- CdZn2O3 in Cm: SevenNet-0 (machine-learned potential) volume 13.9 Å³ per atom
- orthorhombic MgZn$_{3}$O$_{4}$ in Pmm2, +1.5% biaxial strain parallel to (001), zero out-of-plane strain: rigid-ion Morse (force field) energy relative to the unstrained cell 4.685 meV/atom, mean in-plane stress, positive in tension 4.103 GPa
- orthorhombic Cu$_{2}$WS$_{2}$Se$_{2}$ in Fmm2, pressure: 2 GPa: PBE+D3(BJ) longest distance from Se to its first shell of neighbours 2.414 Å, change in volume -5.657 %
- cubic RbCl in Pm$\bar{3}$m, +3.6% strain along [110], no Poisson relaxation: DFT-PBEsol static permittivity 9.0 [measured: unstrained RbCl (Fm-3m): static permittivity 4.9 (single crystal, 293 K, at 1 kHz)]
- cubic SrPbTi$_{2}$O$_{6}$ in Fm$\bar{3}$m: PW91 lowest optical phonon at the zone centre (negative if imaginary) -122.1 cm⁻¹
- orthorhombic LiNiVO$_{4}$ in Cmcm, [010]–[100] shear strain: +5.4%: PBE+U largest spin moment on one atom 1.754 μB
- tetragonal WSi$_{2}$, -0.75% strain applied along the [100] axis: optB88-vdW (remark: without LO-TO splitting) top optical phonon 423 cm⁻¹ [measured: WSi2 (I4/mmm): highest zone-centre phonon 450 cm⁻¹ (film, Raman scattering)]
- ferroelectric LiTaO$_{3}$ in R3c, biaxial ε$_{∥}$ = -1.2%, (0001) plane: PET-OMat-S (machine-learned potential) energy relative to the unstrained cell 2.271 meV/atom, mean in-plane stress, positive in tension -2.825 GPa